DFT-r2SCAN run on tetragonal Sr₃Al [P4/mmm] finished: C13 = 13.83 GPa, C33 = 23.44 GPa, C44 = 13.60 GPa, longitudinal sound velocity v_l (polycrystalline) = 3.453 km/s, v_t (polycrystal) = 2.031 km/s, Debye temperature derived from elastic moduli = 191.1 K
r2SCAN+D3(BJ) run on triclinic C₁₂H₄F₄Br₂O₂ [P-1] finished: ρ_calc = 2.241 g cm⁻³, average nearest-neighbor distance ⟨d_NN⟩ = 1.282 Å, lattice parameter a = 5.699 Å, b-axis lattice constant = 5.878 Å, c-axis lattice parameter = 9.494 Å, average distance from the Br site to the atoms in its nearest-neighbour shell = 1.873 Å
DFT-HSE06 run on tetragonal CaPtPdGe₂ [I-4m2] finished: heat of formation = -0.82 eV atom⁻¹
DFT-PBEsol run on cubic FeIr₂Ge [Fm-3m] finished: DOS near E_F (about ±0.2 eV) = 1.377 states/eV per atom, average Fermi velocity = 2.002 10⁵ m/s, spin polarisation near the Fermi level = -65.75 %, highest spin moment of any atom = 2.795 Bohr magnetons
SevenNet-0 (machine-learned potential) run on cubic CoFe₇ [Fm-3m] (remark: doubtful: the cell is unstable against strain in DFT) finished: B_0 = 138 GPa
DFT-PBEsol run on rhombohedral NaLi₂Rh₃Se₆ [R-3] (remark: doubtful) finished: average electronic part of the relative permittivity = 17.80, isotropically averaged refractive index n(λ → ∞) = 4.219
MS-B86bl run on Y2Cr2C3 [C2/m], -1% biaxial strain in the (001) plane finished: atomic volume = 13.3 Å3/atom
rSCAN run on trigonal BaFeSO₆ [P312] (remark: doubtful: it includes the strain energy of another functional's geometry) finished: heat of formation = -1.74 eV atom⁻¹
HSE06+D3 run on rhombohedral LaZnGeI [R-3m], +3.6% biaxial strain in the (0001) plane finished: calculated band gap = 0.97 eV
DFT-PBEsol run on rhombohedral NiCo₂HfO₆ [R3], +1.6% biaxial strain in the (0001) plane finished: strain along the (0001) plane normal = -2.204 %
DFT-PBEsol run on tetragonal Ta₂MnPd₉ [I4/mmm], I4/mmm order with 56% unlike pairs finished: magnetization M = 0.41 Bohr magnetons per atom
EAM (force field) run on monoclinic Ag₉Cu [C2/m], at 4 GPa finished: atomic volume = 16.0 Å3/atom
MACE-MPA-0 (machine-learned potential) run on tetragonal Sr₄As₂O [I4mm] finished: heat of formation = -1.65 eV atom⁻¹
DFT-PBEsol run on tetragonal Cu₈Al [I4/mmm] finished: B_0 = 161 GPa
PET-OMat-S (machine-learned potential) run on monoclinic TiPd₂CoSi₄ [Pm] finished: atomic volume = 14.0 Å3/atom
DFT-r2SCAN run on monoclinic RbNaAg₂Se₂ [C2/m] finished: direction-averaged hole mass m_h (harmonic mean) = 1.224 m_e
MS0 run on trigonal Mg₂HgCdSe₄ [P3m1] finished: calculated band gap = 0.86 eV
GW (G₀W₀@HSE06) run on cubic CsNa₂Sb [Fm-3m] finished: calculated minimum direct band gap = 2.008 eV
PET-OMAD-S+D3(BJ) (machine-learned potential) run on Ga2STe2 [Imm2], -0.75% biaxial strain in the (100) plane finished: elastic strain energy = 0.872 meV atom⁻¹, mean in-plane stress σ_∥ (positive = tensile) = -0.724 GPa
PET-OMat-S (machine-learned potential) run on monoclinic MgV₂Se₄ [C2/m] (remark: without LO-TO splitting) finished: highest Γ-point phonon frequency = 333 cm-1
r2SCAN+D3(BJ) run on wurtzite MgTe [P6₃mc] finished: atomic volume = 33.1 Å3/atom; vs lab value: volume 33.00 Å³/atom (diffraction)
vdW-DF-cx run on orthorhombic HfAu₅ [Cmmm] finished: DOS near E_F (about ±0.2 eV) = 0.443 states/eV per atom
DFT-r2SCAN run on rhombohedral CuMg₃O₄ [R-3m], on the lattice of CdMg3O4 finished: average nearest-neighbor distance ⟨d_NN⟩ = 2.160 Å, avg. NN distance at the Cu site (6 neighbors) = 2.195 Å
DFT-PBEsol run on rhombohedral AgCO₃ [R-3c], +3% biaxial strain in the (0001) plane, other dimensions held finished: DOS near E_F (about ±0.2 eV) = 0.499 states/eV per atom, elastic strain energy = 12.16 meV atom⁻¹, mean in-plane stress σ_∥ (positive = tensile) = 5.825 GPa
DFT-HSE06 run on Cu2CdGeS4 [P1] finished: atomic volume = 20.1 Å3/atom; vs lab value: Cu2CdGeS4 (Pmn21): volume 19.85 Å³/atom (diffraction)
DFT-r2SCAN run on beta-HgS [F-43m], +1.5% biaxial strain in the (001) plane finished: elastic strain energy = 1.269 meV atom⁻¹, mean in-plane stress σ_∥ (positive = tensile) = 0.546 GPa
DFT-r2SCAN run on orthorhombic CClN [Pmmn] (remark: doubtful) finished: direction-averaged hole mass m_h (harmonic mean) = 4.519 m_e
r2SCAN+rVV10 run on trigonal Ge₂SnS₃Se₃ [P3m1] (remark: doubtful: the gap is so narrow that the bands may be crossed or inverted) finished: calculated band gap = 0.14 eV
DFT-r2SCAN run on magnetite (Fe₃O₄) [Fd-3m], +3% shear strain between [110] and [001] finished: magnetization M = 0.57 Bohr magnetons per atom; vs lab value: unstrained Fe3O4 (spinel, Fd-3m): saturation moment per atom 0.6 μB (from saturation magnetisation)
DFT-r2SCAN run on orthorhombic ZnHF [Pmn2₁] finished: ρ_calc = 4.758 g cm⁻³, average nearest-neighbor distance ⟨d_NN⟩ = 1.887 Å, lattice parameter a = 2.922 Å, b-axis lattice constant = 4.473 Å, c-axis lattice parameter = 4.559 Å, avg. NN distance at the Zn site (6 neighbors) = 1.941 Å
DFT-PBEsol run on stannite-type Cu₂HgSiTe₄, -2% uniaxial strain along [100] finished: atomic volume = 27.2 Å3/atom
PET-OMat-S (machine-learned potential) run on TiNi6Ge6 [P6/mmm] finished: B_0 = 143 GPa